Computed values

Compound; Space group; Case; Method; Remark; Result; measured
scandium zinc oxide (Sc2ZnO4); R3m; -; DFT-PBEsol; -; "long-wavelength refractive index (mean over directions) 2.133; birefringence (extraordinary less ordinary index) -0.047"; -
In3Al2PSb4; R3m; -; DFT-r2SCAN; -; "lattice constant a 4.438 Å; lattice constant c 54.26 Å; density 4.932 g/cm³; mean distance to the nearest neighbour 2.645 Å; shortest distance from P to its first shell of neighbours 2.366 Å; longest distance from P to its first shell of neighbours 2.668 Å"; -
B2GaP3; P3m1; -1.6% (0001) biaxial strain; r²SCANh; -; volume 13.9 Å³ per atom; -
VAu5 intermetallic; P2/m; +1.5% (001) biaxial strain; optB88-vdW; -; "density of states within about 0.4 eV of the Fermi level 0.650 states/eV per atom; largest spin moment on one atom 2.652 μB"; -
BaSiN2; I-42d; +1.6% biaxial strain in the (110) plane; SOGGA11; without LO-TO splitting; top optical phonon 995 cm⁻¹; -
barium cadmium tin selenide (BaCdSn2Se4); C2/m; keeping the PbCdSn2Se4 lattice; DFT-r2SCAN; without LO-TO splitting; top optical phonon 176 cm⁻¹; -
AsCdLuS; R3m; -; DFT-r2SCAN; -; volume 28.6 Å³ per atom; -
AlB3Ga3N7; R3m; under an applied pressure of 8 GPa; DFT-HSE06; -; calculated smallest direct gap 4.884 eV; -
rubidium vanadium chloride (RbVCl6); F-43m; -; DFT-PBEsol; doubtful; static permittivity 8.0; -
α-SSn; -; under an applied pressure of 4 GPa; PET-OMAD-S (machine-learned potential); -; "mean lattice thermal conductivity at 300 K 2.884 W/(m K); mean lattice thermal conductivity at 300 K with a single isotope of each element 2.926 W/(m K)"; SSn (Pnma) at ambient pressure: thermal conductivity = 1.918 W/(m K) (polycrystal, 99% dense, 323 K, total conductivity from thermal diffusivity)
cobalt germanide (CoGe2); Pnnm; -; DFT-PBEsol; -; "density of states within about 0.2 eV of the Fermi level 0.516 states/eV per atom; Drude plasma energy (mean over directions) 4.471 eV; resistivity times mean free path, ρλ (mean over directions) 13.19 10⁻¹⁶ Ω m²; energy relative to the I4/mcm structure 81.82 meV/atom"; -
Ta4Ni5Ir3 intermetallic; C2/m; -; DFT-r2SCAN; -; energy of formation -0.33 eV per atom; -